* Cu2SnTe3 in Imm2: r2SCAN meta-GGA unit-cell parameter a 4.364 Å, cell length b 12.98 Å, lattice parameter c 6.081 Å; vs experiment: a = 4.274, b = 12.833 Å (powder XRD, on the paper's own axes)
* LaZnF5 in C2/c: HSE06 hybrid DFT unit-cell parameter a 9.339 Å, cell length b 6.806 Å, lattice parameter c 7.986 Å
* Nb2Ni9Cu in P4/mmm: r2SCAN meta-GGA unit-cell parameter a 3.609 Å, lattice parameter c 10.68 Å
* Cu3Zn in Pm-3m, Au incorporated on the Cu sublattice, sublattice concentration 1/24: r2SCAN meta-GGA unit-cell parameter a 3.653 Å, average bond length at the dopant site (12 nearest neighbors) 2.644 Å, atomic volume change ΔΩ/Ω_0 1.821 %